GFN1-xTB (tight binding) run on Sn₂Si₃ (space group Imm2, no. 44), [100]–[001] shear strain: +2.25% finished: energy relative to the unstrained cell = 1.419 meV/atom, shear stress = 0.757 GPa
DFT (PBEsol) run on CoPd2Si6 (space group P-3m1) finished: density of states within about 0.2 eV of the Fermi level = 0.195 states/eV per atom
DFT-LDA run on HfZr₃O₈ (space group I4/mmm, no. 139) (remark: doubtful: it includes the strain energy of another functional's geometry) finished: energy of formation = -3.9 eV per atom
WC run on TaTiCN (space group R3m, no. 160) finished: density of states within about 0.2 eV of the Fermi level = 0.328 states/eV per atom, mean Fermi velocity = 6.804 10⁵ m/s
DFT (PBE) run on TmNi₈P₂ (space group C2/m, no. 12) finished: volume = 12 Å³ per atom
DFT (PBEsol) run on CuAgCl2 (space group P-4m2), at 4 GPa finished: volume = 20 Å³ per atom
DFT (PBE) run on Ca₂Fe₅B₄ (space group Fmmm, no. 69) finished: volume = 12 Å³ per atom
DFT-LDA run on Hg₂GeSe₄ (space group I4̄, no. 82) finished: volume = 25 Å³ per atom [observed: volume = 25.93 Å³/atom (diffraction)]
DFT (PBEsol) run on KLiTe (space group P4/nmm, no. 129), under biaxial strain of +1.5% in the (001) plane finished: lowest optical phonon at the zone centre (negative if imaginary) = 68.89 cm⁻¹, mean electronic relative permittivity = 4.578, long-wavelength refractive index (mean over directions) = 2.140, birefringence (extraordinary less ordinary index) = -0.089
DFT (PBE) run on Ni₂GeSi (space group P2₁/m, no. 11), uniaxial [100] strain of +1.2% finished: density of states within about 0.2 eV of the Fermi level = 0.297 states/eV per atom
DFT (PBEsol) run on Ru₆Ir (space group P3̄m1, no. 164), at a pressure of 1.5 GPa finished: calculated band gap = 0.0 eV
PBEsol0 run on Na4CuO3 (space group Cc) finished: calculated band gap = 3.1 eV
r2SCAN meta-GGA run on YInAlN3 (space group P3m1) finished: hole mass (harmonic mean over directions) = 0.735 m_e
DFT (PBEsol) run on carobbiite (potassium fluoride), uniaxial [111] strain of +0.5% finished: static permittivity = 6 [observed: unstrained KF (Fm-3m): static permittivity = 5.5 (table mostly at 300 K)]
WC run on LiNbO2 (space group P63/mmc), +1% biaxial strain in the (0001) plane finished: energy relative to the unstrained cell = 3.253 meV/atom, mean in-plane stress, positive in tension = 5.248 GPa
SevenNet-l3i5 (machine-learned potential) run on Ta₂WCrP₄ (space group P3m1, no. 156) finished: elastic constant C44 = 147.2 GPa
DFT (PBE) run on RuCoPdNi (space group Pmmm, no. 47), under biaxial strain of +3% in the (001) plane finished: longest distance from Ni to its first shell of neighbours = 2.709 Å, strain normal to the (001) plane = -2.965 %
rigid-ion Morse (force field) run on BaCaCu₄O₄ (space group I4̄m2, no. 119) (remark: doubtful: it relaxed to a cell whose proportions differ from the given one's by over 8%; without LO-TO splitting) finished: top optical phonon = 681 cm⁻¹
DFT-LDA run on Hg₄STe₂Se (space group Pmm2, no. 25) finished: energy of formation = -0.2 eV per atom
PBE+D3(BJ)-ATM run on rock-salt TiN (space group Fm-3m), +1.5% biaxial strain in the (001) plane finished: lowest optical phonon at the zone centre (negative if imaginary) = 483.8 cm⁻¹
DFT (PBE) run on In2GaAlO6 (space group R3) finished: mean electron mass = 0.22 electron masses
DFT (PBEsol) run on rock-salt niobium monocarbide (space group Fm3̄m, no. 225), under biaxial strain of -2.4% in the (001) plane (remark: without LO-TO splitting) finished: top optical phonon = 623 cm⁻¹ [observed: unstrained NbC (Fm-3m): zone-centre TO phonon = 17 THz (zone-centre optical mode, TO and LO not distinguished)]
PET-OMAD-S (machine-learned potential) run on Ti3N2O3 (space group Cm) finished: volume = 11 Å³ per atom
PET-OMat-S (machine-learned potential) run on TaMoCo4Ni2 (space group Amm2), +1.6% biaxial strain in the (010) plane finished: volume = 12 Å³ per atom